{"compound": "CdZn4O5", "space_group": "I-4m2", "method": "GW (G0W0@r2SCAN)", "calculated band gap [eV]": 2.24}
{"compound": "NbPd3Ba4O12", "space_group": "R-3m", "method": "HSE", "calculated band gap [eV]": 0.37}
{"compound": "Na4LiCe3S8", "space_group": "R-3m", "method": "HSE", "calculated band gap [eV]": 1.10}
{"compound": "Ag6CaF12", "space_group": "P-1", "method": "HSE", "calculated band gap [eV]": 1.60}
{"compound": "Cu2CdGeSeS3", "space_group": "Cm", "method": "GW (G0W0@r2SCAN)", "calculated band gap [eV]": 1.35}
{"compound": "KV2O13I3", "space_group": "Ima2", "system": "geometry optimized with r2SCAN", "method": "G0W0@PBE", "calculated band gap [eV]": 3.13}
{"compound": "chalcopyrite AlCuSe2", "method": "GW (G0W0@r2SCAN)", "calculated band gap [eV]": 2.48, "measured": "band gap = 2.74 eV (single crystal, 77 K, photoreflectance A exciton)"}
{"compound": "MnY3Na4S8", "space_group": "R-3m", "method": "HSE", "calculated band gap [eV]": 0.22}
{"compound": "ThOSe", "space_group": "P4/nmm", "system": "geometry optimized with r2SCAN", "method": "G0W0@PBE", "calculated band gap [eV]": 1.90, "measured": "band gap = 1.65 eV (single crystal, single-crystal optical absorption)"}
{"compound": "U2Cs2O7", "space_group": "C2/m", "method": "GW (G0W0@r2SCAN)", "calculated band gap [eV]": 3.72}
{"compound": "CuPb2Cs3Cl9", "space_group": "P-3m1", "method": "HSE", "calculated band gap [eV]": 1.21}
{"compound": "CuC3NH4I", "space_group": "P-1", "method": "GW (G0W0@r2SCAN)", "calculated band gap [eV]": 2.68}
{"compound": "sulvanite NbCu3S4", "space_group": "P-43m", "system": "geometry optimized with r2SCAN", "method": "G0W0@PBE", "calculated band gap [eV]": 2.80}
{"compound": "K6Co3Cl14", "space_group": "P1", "method": "HSE", "calculated band gap [eV]": 1.29}
{"compound": "KCl2F8", "space_group": "I422", "method": "HSE", "calculated band gap [eV]": 0.18}
{"compound": "BiP4O12", "space_group": "C2/c", "method": "r²SCAN", "calculated band gap [eV]": 0.21}
{"compound": "TiCoSr2O6", "space_group": "P4/mmm", "method": "HSE", "calculated band gap [eV]": 0.00}
{"compound": "stannite-type ZnCu2GeS4", "method": "GW (G0W0@r2SCAN)", "calculated band gap [eV]": 1.64, "measured": "band gap = 2.25 eV (stannite, 300 K, direct)"}
{"compound": "AgIO3", "space_group": "Pca21", "system": "on the r2SCAN+rVV10 structure", "method": "G0W0@r2SCAN, plus r2SCAN's shift by spin-orbit coupling", "calculated band gap [eV]": 4.34, "measured": "band gap = 3.4 eV (approximate value)"}
{"compound": "SrAlF6", "space_group": "Fm-3m", "method": "HSE", "calculated band gap [eV]": 0.88}
{"compound": "Np2CrK2Se6", "space_group": "C2/m", "method": "r2SCAN+rVV10", "calculated band gap [eV]": 0.37}
{"compound": "Sr2MgRuO6", "space_group": "Fm-3m", "method": "HSE", "calculated band gap [eV]": 0.41}
{"compound": "orthorhombic LaGaO3", "space_group": "Pnma", "system": "on the r2SCAN structure", "method": "HLE17", "calculated band gap [eV]": 3.56, "measured": "band gap = 4.4 eV (orthorhombic perovskite)"}
{"compound": "Mo2La3O10", "space_group": "P1", "method": "GW (G0W0@r2SCAN)", "calculated band gap [eV]": 1.06}